Simulation summary

crystal	symmetry	measured	theory	remark	result
TiCrGeC	P-3m1	-	DFT-r2SCAN	-	Néel temperature 683 K; Curie–Weiss temperature 273 K; maximum magnon velocity 38 km s⁻¹
VS3	P21/m	-	DFT-r2SCAN	-	Néel temperature 42 K; mean-field ordering temperature 136 K; Curie–Weiss temperature -184 K
CaMnN2	Pnma	-	DFT-r2SCAN	-	Néel temperature 386 K; mean-field ordering temperature 763 K; Curie–Weiss temperature 79 K; magnon bandwidth 352 meV; maximum magnon velocity 40 km s⁻¹; lowest magnon velocity 28 km s⁻¹
HfFeP	Pnma	-	DFT-r2SCAN	-	Néel temperature 518 K; Curie–Weiss temperature 211 K; lowest magnon velocity 27 km s⁻¹
Y2CoP	P21/m	-	DFT-r2SCAN	-	Néel temperature 271 K; mean-field ordering temperature 494 K; Curie–Weiss temperature 330 K
Sr3Co4Si4	I-43m	-	DFT-r2SCAN	The state that began with all its spins parallel has lost its moments, and lies 9.1 meV per spin above this order in r2SCAN, which is far less than parallel spins do in the model. So its spins don't follow the model, and none of these values can be relied on	Néel temperature 225 K
BaMn2Sb2	I4/mmm	Néel temperature 450 K (by magnetic susceptibility, on a single crystal)	DFT-r2SCAN	-	Néel temperature 321 K; mean-field ordering temperature 730 K; magnon bandwidth 82 meV; lowest magnon velocity 21 km s⁻¹
W2CoPt	I4/mmm	-	DFT-r2SCAN	-	Néel temperature 142 K
Ti3RuPd2	P4/mmm	-	DFT-r2SCAN	-	Néel temperature 147 K; Curie–Weiss temperature 229 K
MnSbO4	Cmmm	-	DFT-r2SCAN	-	Néel temperature 80 K; mean-field ordering temperature 208 K
YMg5	P4/mmm	-	DFT-r2SCAN	-	Néel temperature 73 K; mean-field ordering temperature 157 K; Curie–Weiss temperature 155 K
Ti3FeAl3Si2	P-62m	-	DFT-r2SCAN	-	Néel temperature 101 K; Curie–Weiss temperature 35 K; magnon bandwidth 104 meV
Bi4FeS7	C2/m	-	DFT-r2SCAN	-	Néel temperature 82 K
Cr2RhIr	Pmmm	-	DFT-r2SCAN	-	Néel temperature 810 K; mean-field ordering temperature 1290 K
Ba2Fe2Si2C	C2/m	-	DFT-r2SCAN	-	Néel temperature 156 K; mean-field ordering temperature 408 K; Curie–Weiss temperature -296 K
ScNbFe2	P4/mmm	-	DFT-r2SCAN	-	Néel temperature 474 K; mean-field ordering temperature 542 K; Curie–Weiss temperature 12 K; magnon bandwidth 294 meV; maximum magnon velocity 76 km s⁻¹; lowest magnon velocity 55 km s⁻¹